compound & symmetry & case & method & remark & result & experimental value \\
\hline
diamond cubic Si(111) & Fd-3m & film thickness: 15.8 Å, termination: H & PBE & - & ionization potential 4.75 eV & - \\
tetragonal BaLaGaO$_4$(100) & I4mm & 9.9 Å thick layer & PBE0@PBE & - & CBM depth below vacuum 1.70 eV & - \\
α-Zr & P6$_3$/mmc & neutral interstitial carbon, 36-atom simulation cell & LDA & - & DOS within ~0.4 eV of E$_F$ 1.038 states/eV per atom & - \\
TaTi4C5 & R-3m & - & PBE & doubtful: it includes the strain energy of another functional's geometry & E$_{form}$ -0.90 eV atom⁻¹ & - \\
YAgTe2 & P-421m & (100) surface, 3.5 Å film & HSE06@PBE & - & ionization potential 5.47 eV & - \\
orthorhombic TiMo(100) & Cmmm & 4.8 Å thick layer & PBE+rVV10L & - & DOS within ~0.2 eV of E$_F$ 1.390 states/eV per atom & - \\
monoclinic Ge$_2$SSe & P2$_1$/m & 2D sheet, number of layers: 1 & HSE06@PBE & - & CBM depth below vacuum 3.10 eV & - \\
orthorhombic TaNb$_3$N$_4$(100) & Imm2 & 7.4 Å thick layer & r²SCAN & - & theoretical VBM–CBM gap 0.00 eV & - \\
MgZnS2 & R3m & (11-20) surface, 5.8 Å film & PBE & doubtful: it includes the strain energy of another functional's geometry & E$_{surf}$ 0.51 J/m^2 & - \\
rhombohedral Zr$_2$BC(10-10) & R-3m & 4.8 Å thick layer & AM05 & - & electron work function 2.92 eV & - \\
spinel CuCo$_2$S$_4$ & - & phosphorus on the sulfur site, 12.5% P-doped & WC & - & DOS within ~0.4 eV of E$_F$ 0.506 states/eV per atom & - \\
monoclinic InGaPAs(010) & Cm & 10.2 Å thick layer & PET-MAD-S 1.6 (machine-learned potential) & - & E$_{surf}$ 0.66 J/m^2 & - \\
orthorhombic Nb$_3$AlCN$_3$ & Pmm2 & - & r²SCAN & - & DOS within ~0.4 eV of E$_F$ 0.319 states/eV per atom & - \\
rutile-type WO$_2$(100) & - & 10.0 Å thick layer & AM05 & - & electron work function 5.80 eV & WO2 (P21/c): work function 4.95 eV \\
chalcopyrite CuAlS$_2$(110) & I-42d & 5.7 Å thick layer & MACE-MPA-0 (machine-learned potential) & - & E$_{surf}$ 0.47 J/m^2 & - \\
VTaNbC3 & P3m1 & - & rVV10 & - & DOS within ~0.4 eV of E$_F$ 0.449 states/eV per atom & - \\
monoclinic Ga$_3$Al$_2$Sb$_5$ & Cm & neutral antimony vacancy (site 4 of 5), 30-site supercell, all Δμ = 0 relative to the elemental phases & PET-OMat-S (machine-learned potential) & - & energy of formation 2.84 eV & - \\
MoRu3Cu2 & P-6m2 & - & rSCAN & - & DOS within ~0.4 eV of E$_F$ 1.048 states/eV per atom & - \\
monoclinic Hf$_3$Ti$_3$C$_2$N$_4$ & Cm & - & r2SCAN+SOC & - & DOS within ~0.4 eV of E$_F$ 0.295 states/eV per atom & - \\
tetragonal FeCoNi$_6$ & P4/mmm & - & PBEsol & - & DOS within ~0.4 eV of E$_F$ 1.149 states/eV per atom; spin polarization around the Fermi energy -67.69 %; largest on-site spin moment 2.797 μ_B & - \\
CdZnTe2 & P3m1 & (11-20) surface, 4.4 Å film & PBEsol & - & ionization potential 5.61 eV & - \\
hexagonal TaNbC$_2$(11-20) & P-6m2 & 6.1 Å thick layer & SevenNet-l3i5 (machine-learned potential) & - & E$_{surf}$ 2.42 J/m^2 & - \\
rhombohedral NaInSe$_2$ & R-3m & phosphorus on the selenium site, 1-in-14 replacement & PBEsol & - & cell parameter a 3.940 Å; c-axis lattice parameter 21.05 Å; mean dopant–neighbour distance over the 6 closest atoms 2.816 Å; relative change in volume per atom -0.494 % & - \\
cubic Al$_3$GaP$_4$ & P-43m & - & PBE & - & Γ-point frequency of the computational cell's topmost phonon branch 425.1 cm-1; mixing energy relative to AlP and GaP in the F-43m structure 2.252 meV atom⁻¹ & - \\
cubic CaMgGe(110) & F-43m & 4.8 Å thick layer & HSE06@PBE & - & theoretical smallest valence-to-conduction band gap at the same k-point 1.014 eV & - \\
Ag2CuAl & P3m1 & - & PBEsol & - & compression modulus 122 GPa & - \\
tetragonal InGa$_2$Sb$_3$(100) & I-4m2 & 4.4 Å thick layer & PBEsol+D3 & doubtful: it includes the strain energy of another functional's geometry & E$_{surf}$ 0.59 J/m^2 & - \\
sinoite (Si$_2$N$_2$O) & - & (010) surface, 11.1 Å thick layer & r²SCAN & - & ionization potential 6.79 eV & - \\
InGaAlP3 & P3m1 & (11-20) surface, 5.9 Å film & PBE & doubtful: it includes the strain energy of another functional's geometry & E$_{surf}$ 0.77 J/m^2 & - \\
orthorhombic MgTa$_2$O$_6$(010) & Pmn2$_1$ & 11.0 Å thick layer & HSE06@PBE & - & theoretical VBM–CBM gap 5.45 eV & bulk MgTa2O6 (P42/mnm): band gap 4.28 eV (absorption edge in optical transmission) \\
CuPt-ordered In2AsSb & R3m & (11-20) surface, 9.1 Å film & HSE06 & - & theoretical VBM–CBM gap 1.22 eV & InAs0.50Sb0.50 (alloy, zinc blende, F-43m): band gap 0.11 eV (film, 5 K, magneto-infrared transmission) \\
γ-TiCu(100) & P4/nmm & 4.6 Å thick layer & WC & doubtful: it includes the strain energy of another functional's geometry & E$_{surf}$ 2.27 J/m^2 & - \\